Computed values

When intermetallic Ca<sub>5</sub>Ag<sub>4</sub>Au (space group P4/mmm, #123) is calculated with r2SCAN, the compression modulus is 43 GPa.

We ran r2SCAN on CaTiTeO<sub>6</sub> (space group P312, #149) and found that its compression modulus is 111 GPa.

When rock-salt yttrium monoselenide (space group Fm-3m, #225) is calculated with r2SCAN, the compression modulus is 85 GPa. When YSe (Fm-3m) is measured, the bulk modulus is 82 GPa (powder, high-pressure energy-dispersive XRD).

We ran r2SCAN on intermetallic SrMgGa<sub>2</sub>Al (space group I-4m2, #119) and found that its compression modulus is 54 GPa.

When intermetallic LaZn<sub>2</sub>Al<sub>2</sub> (space group I4/mmm, #139) is calculated with r2SCAN, the compression modulus is 81 GPa.

When Na2HPO4·H2O (space group P-1) is calculated with r2SCAN, the compression modulus is 44 GPa.

When the silver rhodium telluride AgRh<sub>2</sub>Te<sub>4</sub> (space group Fd-3m, #227) is calculated with r2SCAN+rVV10, the compression modulus is 80 GPa.

We ran r2SCAN on the scandium hafnium nitride ScHf<sub>5</sub>N<sub>3</sub> (space group C2/m, #12) and found that its compression modulus is 190 GPa.

When LiAsF<sub>6</sub> (lithium hexafluoroarsenate) (space group R-3, #148) is calculated with r2SCAN, the compression modulus is 22 GPa.

We ran r2SCAN on intermetallic Mn<sub>2</sub>Fe<sub>3</sub>Zn (space group P4/mmm, #123) and found that its compression modulus is 120 GPa.

When intermetallic TiTa<sub>4</sub>Nb<sub>5</sub> (space group P4/mmm, #123) is calculated with r2SCAN, the compression modulus is 173 GPa.

We ran r2SCAN on intermetallic Ca<sub>2</sub>Mg (space group I4/mmm, #139) and found that its compression modulus is 23 GPa.